First-principles data

## TlAuCl₄ (space group No. 15)
r2SCAN+rVV10 results
cell volume per atom: 27.1 Å³ per atom
measured: volume = 28.26 Å³/atom (diffraction)

## HfTiMo (space group No. 156)
PBEsol with the coupling to phonons results
electronic heat capacity coefficient γ_el: 10.53 mJ/(mol K²)